Ba2P2S6 (P21/c): calculated and measured properties

Volume. Calculations give 26.72 Å³/atom with HSE06, 25.33 Å³/atom with HSEsol, 27.07 Å³/atom with PBE, 27.12 Å³/atom with MACE-MPA-0 (machine-learned potential), 26.43 Å³/atom with r2SCAN, 24.96 Å³/atom with PBEsol and 25.5 Å³/atom with r²SCAN+rVV10. In the lab it is 25.44 Å³/atom (diffraction).

Band gap. Calculations give 5.01 eV with DD-r²SCANH with spin-orbit coupling, 3.55 eV with r²SCAN+rVV10, 4.18 eV with HSEsol, 3.55 eV with r2SCAN, 3.06 eV with PBEsol, 4.22 eV with HSE06@PBE, 3.20 eV with revPBE, 5.12 eV with an optimally tuned hybrid with spin-orbit coupling, 4.28 eV with HSE06 and 3.06 eV with PBE. In the lab it is 4.3 eV (powder, 295 K, UV-vis diffuse reflectance).